Simulation summary

Q: What does PBE0@PBE give for monoclinic As2 Ga3 P1 [Cc] (+2.25% biaxial strain parallel to (010))?
A: The theoretical band-gap energy is 1.9 eV.

Task: estimate the HSE06@PBE result for orthorhombic Mo1 Se4 W1 [Pmma] (-0.5% biaxial strain parallel to (001)).
Answer: theoretical band-gap energy 1.2 eV
Measurements on Mo0.5W0.5Se2 (monolayer, P63/mmc) find an optical gap of 1.65 eV (monolayer, 12 K, photoluminescence).

Q: What does PBE0 give for Cs2TiCl6 [Fm-3m] (at 6 GPa)?
A: The theoretical band-gap energy is 4.2 eV.
Measurements on Cs2TiCl6 (Fm-3m) find an optical gap of 2.54 eV (film, optical absorption onset).

Task: estimate the HSE06 result for orthorhombic cadmium chloride [Pnnm] (lattice parameters set to CaCl₂ values).
Answer: theoretical band-gap energy 3.6 eV
As measured, unstrained CdCl2 (phase not stated) has a band gap of 6.7 eV (35 K, approximate, onset of interband transition above exciton peak, reflectance).

Q: What does r2SCAN give for trigonal Hf2 N6 Nb1 Zr3 [P3m1] (sheared by +2.4% between the [11̄00] and [0001] axes)?
A: The theoretical band-gap energy is 0.0 eV.

Task: estimate the HSE06@PBE result for CuAu-ordered InGaP₂.
Answer: theoretical band-gap energy 1.5 eV
In the lab, InGaP2 (phase not stated) shows a band gap of 1.8 eV.

Q: What does PBEsol give for monoclinic I3 In4 Sb3 [P2/m] (-2.25% biaxial strain parallel to (001))?
A: The theoretical band-gap energy is 0.0 eV.

Q: What does PBE give for orthorhombic Mg6 S1 Se1 Te4 [C222]?
A: The theoretical band-gap energy is 2.1 eV.